Compound  Symmetry  Case  measured  Method  Remark  Result
tetragonal CuAgLa2As4  P-4m2  on the lattice of La2AgCuSb4  -  DFT (PBEsol)  -  DOS within ~0.2 eV of EF 0.431 states/eV per atom
wurtzite GaSb  -  -  GaSb (P63mc): band gap 0.84 eV (nanostructure, monochromated valence EELS onset)  HSE06 hybrid DFT  -  computed bandgap energy 0.63 eV
MnB2  P6/mmm  +0.8% biaxial strain in the (0001) plane  unstrained MnB2 (AlB2 type, P6/mmm): saturation moment per atom 0.0833 μB (bulk magnetic measurements)  DFT (PBEsol)  -  net magnetic moment μ 0.00 μB/atom
hexagonal TaC  P63mc  started as P63mc (form 1)  -  RPBE  -  DOS within ~0.4 eV of EF 0.408 states/eV per atom
rhombohedral Ga5InP6  R3  -  -  GFN1-xTB (tight binding)  without LO-TO splitting  top zone-centre optical mode 347 cm⁻¹
rutile-type CaBr2  P42/mnm  -2% uniaxial strain along [110]  -  rSCAN  -  conduction-band effective mass 0.72 m_0
NbSe2  -  sheet, +1.2% biaxial strain in its plane  -  SevenNet-0 (machine-learned potential)  -  min. optical phonon freq. at Γ (imag. as negative) 101.2 cm⁻¹
hexagonal MoWN2  P-6m2  -  -  PET-OMAD-S (machine-learned potential)  -  enthalpy of formation -0.50 eV atom⁻¹
orthorhombic NbZrSi2  Pmmm  -  -  DFT-LDA  -  volume per atom 16.1 Å³ per atom
PbGeO2  Cm  -  -  DFT-LDA  -  volume per atom 16.1 Å³ per atom
MoPBr  P-6m2  at 1.5 GPa  -  PBE+D3(BJ)  -  computed bandgap energy 0.00 eV
trigonal MoWSeTe3  P3m1  -1.5% biaxial strain in the (0001) plane  -  rev-vdW-DF2  without LO-TO splitting  top zone-centre optical mode 313 cm⁻¹
w-AlN  -  -  C33 395 GPa (hexagonal, single crystal, 298 K), C44 118 GPa, Poisson's ratio 0.25 (ceramic, 298 K), Vickers hardness 1230 kgf/mm² (wurtzite), longitudinal speed of sound 10400 m/s (single crystal, thickness extensional mode), transverse speed of sound 6333 m/s, or 6.333 km/s (wurtzite)  DFT (PBEsol)  -  C33 355.6 GPa; C44 111.8 GPa; ν (Hill average) 0.253; Vickers hardness predicted by an empirical model 18.09 GPa; longitudinal wave speed cL in a polycrystal 10.55 km s⁻¹; transverse sound velocity vt of the polycrystalline aggregate 6.069 km s⁻¹
rock-salt LaAs  -  at 3 GPa  LaAs (Fm-3m) at ambient pressure: volume 29.09 Å³/atom (diffraction)  PET-OMat-S (machine-learned potential)  -  volume per atom 28.5 Å³ per atom
monoclinic Ti2ScHfSi4  Pm  -  -  PET-OMAD-S (machine-learned potential)  -  volume per atom 15.8 Å³ per atom
orthorhombic Tl2ClI  Amm2  -  -  HSE06@PBE  -  computed bandgap energy 2.05 eV
monoclinic Ti2SrBaO6  Cm  +3% shear strain between [100] and [010]  -  DFT (PBEsol)  -  E_strained − E_unstrained 1.304 meV/atom; shear stress τ 1.357 GPa
SrNbO3  Pnma  +1.2% shear strain between [010] and [100]  -  CHGNet 0.3.0 (machine-learned potential)  -  E_strained − E_unstrained 0.263 meV/atom; shear stress τ 0.505 GPa
Ni  Im-3m  -  -  DFT (PBEsol)  doubtful: the cell is unstable against strain in DFT  C11 159.6 GPa; C12 249.3 GPa; C44 173.3 GPa
Ag2CuIn  P3m1  -1.5% biaxial strain in the (0001) plane  -  DFT (PBEsol)  doubtful: the k-mesh, or the interpolation on it, may be too coarse  DOS within ~0.2 eV of EF 0.300 states/eV per atom
monoclinic InFe2Tb2  C2/c  -  -  DFT (PBE)  -  enthalpy of formation -0.10 eV atom⁻¹
trigonal ZnMg3O4  P3m1  -3% biaxial strain in the (11-20) plane  -  rigid-ion Morse (force field)  -  E_strained − E_unstrained 6.176 meV/atom; mean in-plane stress (negative in compression) -2.302 GPa
cubic Ta  Fm-3m  -  Ta (P-421m): volume 18.34 Å³/atom (diffraction)  DFT (PBEsol)  -  volume per atom 18.2 Å³ per atom
Ag  Im-3m  -  -  PBE+rVV10L  -  average vF 13.64 10⁵ m/s
LaRu3Si2  P6/mmm  at 4 GPa  -  DFT (PBE)  without LO-TO splitting  top zone-centre optical mode 426 cm⁻¹
MgCdHgSe3  P3m1  +1.6% biaxial strain in the (11-20) plane  -  PBEsol+D3(BJ)  doubtful: the gap is so narrow that the bands may be inverted  conduction-band effective mass 0.05 m_0
cubic Zr2SrBaO6  Fm-3m  -2.4% biaxial strain in the (001) plane  -  HSE06@PBE  -  computed bandgap energy 5.17 eV
hexagonal SnFe3  P63/mmc  spins ferromagnetic  SnFe3 (P63/mmc): net moment 1.7 μB/atom (at 2 K, by SQUID magnetometry, on a single crystal)  DFT-LDA  -  net magnetic moment μ 1.63 μB/atom
monoclinic MgLiBO3  C2/c  -  -  DFT (PBEsol)  -  enthalpy of formation -2.51 eV atom⁻¹
hexagonal FeTe  P63/mmc  -  -  DFT (PBE)  doubtful  DOS within ~0.2 eV of EF 1.357 states/eV per atom; average vF 2.457 10⁵ m/s
tetragonal Cu2ThGe2  P4/nmm  -  -  optB88-vdW  -  DOS within ~0.2 eV of EF 0.302 states/eV per atom
tetragonal Sn2Fe2Ho  I4/mmm  -  -  DFT (PBEsol)  -  a-axis lattice constant 4.092 Å; cell parameter along the c axis 11.75 Å; crystal density 8.678 g/cm³; average distance from each atom to its closest neighbor 2.691 Å